BiSbSe₂Te, atomically thin sheet by HSE06@PBE → calculated direct band gap 1.658 eV
cubic indium(III) phosphide (space group F4̄3m), +2.4% biaxial strain in the (001) plane, other dimensions held by r2SCAN0 → calculated direct band gap 1.992 eV [experiment: unstrained InP (F-43m): band gap 1.3 eV (300 K)]
WTe₂ (tungsten telluride), atomically thin sheet by LDA → calculated direct band gap 1.210 eV
CsTlPb₂F₆ (space group R3), +0.5% biaxial strain in the (0001) plane by PBE0@PBE → calculated direct band gap 5.889 eV
Mg₂SSe (space group P4/mmm), +1.5% uniaxial strain along [110] by GW (G0W0 from PBE) → calculated direct band gap 3.492 eV
Si₃GeO₈ (space group C2), +3.38% shear strain between [010] and [001] by SCAN → calculated direct band gap 5.416 eV
chalcopyrite zinc silicon arsenide, -2% biaxial strain in the (001) plane by PBE → calculated direct band gap 1.295 eV [experiment: unstrained ZnSiAs2 (chalcopyrite, I-42d): smallest direct gap 2.13 eV (298 K)]
YInAlN₃ (space group Imm2) by HSE06@PBE → calculated direct band gap 2.422 eV
Ta₂O₅ (tantala) (space group Pmm2) by LDA → calculated direct band gap 2.575 eV [experiment: Ta2O5 (Amm2): band gap 4.0 eV (powder, diffuse reflectance)]
chalcopyrite CuInS2 (space group I-42d) by r2SCAN → calculated direct band gap 0.386 eV [experiment: band gap 1.55 eV (chalcopyrite, single crystal, optical absorption)]
Pb₂ZrSnO₆ (space group P4mm), -3.6% uniaxial strain along [001], other dimensions held by PBE → calculated direct band gap 2.526 eV
ZrSiC2 (space group P3m1), on the lattice of TaSiC2 by PBE → calculated direct band gap 0.606 eV
BaZrO₂Se (space group P4/mmm), at 5 GPa by HSE06@PBE → calculated direct band gap 3.227 eV
SiGe₂N₄ (space group P2₁/m) by PBEsol → calculated direct band gap 2.813 eV
Sr3GaPO7 (space group P63mc) by r2SCAN → calculated direct band gap 3.439 eV
Ag₂InGaTe₄ (space group I4̄) by r2SCAN → calculated direct band gap 0.659 eV [experiment: AgGa0.5In0.5Te2 (alloy, I-42d): band gap 1.14 eV (film, optical absorption)]
Cd₂SSe (space group Pm), -1.5% uniaxial strain along [100], other dimensions held by HSE06@PBE → calculated direct band gap 1.641 eV
MoTe₂ (molybdenum ditelluride), atomically thin sheet by HSE06@PBE → calculated direct band gap 1.556 eV
Al₄TeSe₂S (space group P3m1) by HSEsol → calculated direct band gap 2.094 eV
Ga₂SeS (space group P3m1), +2% uniaxial strain along [11-20] by HSE06@PBE → calculated direct band gap 1.548 eV
GeSi7C8 (space group P3m1) by B3LYP → calculated direct band gap 4.619 eV
Zr₂TiGeO₈ (space group Cm), -3.6% biaxial strain in the (010) plane by LDA → calculated direct band gap 3.053 eV
Pb₂ZrHfO₆ (space group R3m) by HSE06@PBE → calculated direct band gap 4.117 eV
SrSc₂TiO₆ (space group P4/mmm) by HSE06 → calculated direct band gap 1.169 eV